Simulation summary

According to GFN1-xTB (tight binding), ordered Ge0.2Si0.8 in R3m, No. 160 has an average volume per atom of 22.4 Å3/atom.
According to LDA, HfCoCuAl in Pmm2, No. 25 has an average volume per atom of 13.6 Å3/atom.
At the MACE-MPA-0 (machine-learned potential) level, LiInIr4O8 in F-43m shows an average volume per atom of 12.3 Å3/atom.
According to r²SCAN, Pd in Fm-3m has an average volume per atom of 15.0 Å3/atom. In the lab, it shows a volume of 14.71 Å³/atom (diffraction).
According to PET-OMat-S (machine-learned potential), PtNiSn2 in P-3m1 has an average volume per atom of 19.1 Å3/atom.
According to GGA-PBE, Zr3NbC4 in R-3m, No. 166 (+1% biaxial strain in the (0001) plane) has an average volume per atom of 12.7 Å3/atom.
At the GGA-PBEsol level, Ba2SnPbO6 in P4/mmm, No. 123 (-1% biaxial strain in the (100) plane) shows an average volume per atom of 14.6 Å3/atom.
According to PET-OMat-S (machine-learned potential), reidite (SiZrO4) (at 3 GPa) has an average volume per atom of 9.9 Å3/atom. In the lab, SiZrO4 (I41/a) at ambient pressure shows a volume of 10.09 Å³/atom (diffraction).
At the GGA-PBE level, NbWAl10 in P312, No. 149 shows an average volume per atom of 15.9 Å3/atom.
At the optB88-vdW level, ordered CdSe0.25Te0.75 in R3m, No. 160 shows an average volume per atom of 35.1 Å3/atom.
At the GGA-PBEsol level, FeNi2 in Cmmm shows an average volume per atom of 10.7 Å3/atom.
According to SevenNet-0 (machine-learned potential), BaMnPAs in I4/mmm, No. 139 has an average volume per atom of 22.5 Å3/atom.
At the GFN1-xTB (tight binding) level, Sn5Ge11 in Pmm2 (-0.75% biaxial strain in the (010) plane) shows an average volume per atom of 26.4 Å3/atom.
According to r²SCAN, ordered Sc0.75In0.25N in C2/m, No. 12 (C2/m order with 42% unlike pairs) has an average volume per atom of 11.7 Å3/atom.
According to SevenNet-0 (machine-learned potential), ScInO3 in C2/m, No. 12 has an average volume per atom of 13.1 Å3/atom.
At the PET-OMAD-S (machine-learned potential) level, Pb2ZrSnO6 in R3m, No. 160 (at 5 GPa) shows an average volume per atom of 13.6 Å3/atom.
At the GGA-PBE level, Li2BiSbF12 in P-1, No. 2 (remark: doubtful) shows an average volume per atom of 14.5 Å3/atom.
According to PET-OMAD-S+D3(BJ) (machine-learned potential), Ga3AlP3As in Amm2, No. 38 (+2.4% uniaxial strain along [100]) has an average volume per atom of 20.4 Å3/atom.
At the EAM (force field) level, WTi in Imma, No. 74 shows an average volume per atom of 16.7 Å3/atom.
According to GFN1-xTB (tight binding), Ga4Al3As7 in R3m (R3m order with 29% unlike pairs) has an average volume per atom of 23.0 Å3/atom.
According to GGA-PBEsol, 2H-indium arsenide has an average volume per atom of 28.2 Å3/atom. Experiment gives InAs (F-43m) a volume of 27.79 Å³/atom (diffraction).
At the r²SCAN level, rock-salt zirconium carbide in Fm-3m, No. 225 (+2.4% biaxial strain in the (110) plane) shows an average volume per atom of 13.6 Å3/atom. Measurements on unstrained ZrC (Fm-3m) find a volume of 12.98 Å³/atom (298 K, diffraction).
At the LDA level, NaLiClBr in R3m, No. 160 (at 0.5 GPa) shows an average volume per atom of 19.4 Å3/atom.
According to r²SCAN, YRh2Si2 in I4/mmm (at 4 GPa) has an average volume per atom of 15.9 Å3/atom.
At the PET-OMAD-S (machine-learned potential) level, ordered W0.5Mo0.5N in P-3m1, No. 164 (at 4 GPa) shows an average volume per atom of 9.8 Å3/atom.
At the LAK level, Cr3Si in Pm-3n (-1.2% biaxial strain in the (111) plane) shows an average volume per atom of 11.4 Å3/atom. In experiments on unstrained Cr3Si (Pm-3n), the volume is 11.81 Å³/atom (diffraction).
According to LDA, HfNb2TiSi4 in Pmmm (at 10 GPa) has an average volume per atom of 14.4 Å3/atom.
According to PET-OMat-S (machine-learned potential), CaHfCd6 in P4/mmm, No. 123 (-0.8% uniaxial strain along [100]) has an average volume per atom of 23.1 Å3/atom.
At the r2SCAN+D3(BJ) level, In2Al2N3Sb in P3m1, No. 156 (at 1 GPa) shows an average volume per atom of 16.1 Å3/atom.
At the GGA-PBEsol level, Cs2YAgCl6 in I4/mmm, No. 139 shows an average volume per atom of 29.4 Å3/atom.
At the SevenNet-0 (machine-learned potential) level, Sn2CSi in R3m shows an average volume per atom of 21.0 Å3/atom.
At the r2SCAN+D3(BJ) level, ordered In0.625Ga0.375Te in P3m1, No. 156 shows an average volume per atom of 33.8 Å3/atom.